Simulation summary

According to r²SCAN, Sr3Pd4Si4 [Immm, no. 71] has a volume per atom of 20.9 A^3/atom. At the r2SCAN+rVV10 level, Al(NH3)3Cl3 [P-1, no. 2] shows a volume per atom of 10.7 A^3/atom. According to r²SCAN, La6Sn2CN [Fm-3m, no. 225] has a volume per atom of 27.6 A^3/atom. According to r²SCAN, Ru2IrGa4 [I4/mmm] has a volume per atom of 15.0 A^3/atom. At the r²SCAN level, Hf2Pd2Zn3 [C2/m, no. 12] shows a volume per atom of 16.5 A^3/atom. At the r2SCAN+rVV10 level, ordered AgTe0.5Se0.5 [P1, no. 1] shows a volume per atom of 26.0 A^3/atom. According to r²SCAN, Ba2CeRhO6 [Fm-3m, no. 225] has a volume per atom of 14.9 A^3/atom. At the r2SCAN+rVV10 level, MnS2 (manganese disulfide) [P-3m1, no. 164] shows a volume per atom of 18.2 A^3/atom. Experiment gives MnS2 (Pa-3) a volume of 18.76 Å³/atom (diffraction). According to r2SCAN+rVV10, GeSiSe3 [P-31m, no. 162] has a volume per atom of 23.3 A^3/atom. According to r2SCAN+rVV10, Fr2AmCl8 [C2/m, no. 12] has a volume per atom of 34.8 A^3/atom. According to r²SCAN, Na2PbRh2O6 [C2/m, no. 12] has a volume per atom of 12.8 A^3/atom. According to r2SCAN+rVV10, TlAgInCl6 [C2, no. 5] has a volume per atom of 28.5 A^3/atom. According to r²SCAN, kagome Fe3Sn2 [R-3m, no. 166] has a volume per atom of 16.4 A^3/atom. At the r²SCAN level, Sc4CuGaAl2 [R-3m, no. 166] shows a volume per atom of 18.7 A^3/atom. According to r²SCAN, Ni2GaSe3 [Cc] has a volume per atom of 20.8 A^3/atom. According to r²SCAN, Nb2NiAl3 [P6_3/mmc, no. 194] has a volume per atom of 14.8 A^3/atom. According to r²SCAN, Sc4CoRh2Pd [R-3m, no. 166] has a volume per atom of 16.7 A^3/atom. At the r²SCAN level, NiAs-type CrSb [P63/mmc] shows a volume per atom of 20.9 A^3/atom. As measured, CrSb (P63/mmc) has a volume of 19.88 Å³/atom (diffraction). According to r²SCAN, Bi4Ir2O11 [P-1, no. 2] has a volume per atom of 13.9 A^3/atom. At the r²SCAN level, ThCu6 [Pnma, no. 62] shows a volume per atom of 14.6 A^3/atom. Experiment gives it a volume of 14.87 Å³/atom (diffraction). According to r²SCAN, Ba5SrPt3 [P2/m, no. 10] has a volume per atom of 42.6 A^3/atom. According to r²SCAN, Mg3Mo2Al18 [Fd-3m, no. 227] has a volume per atom of 16.8 A^3/atom. According to r²SCAN, MoNi5Cu2 [I4/mmm, no. 139] has a volume per atom of 11.3 A^3/atom. According to r²SCAN, PaNp2S3 [C2/m] has a volume per atom of 21.8 A^3/atom.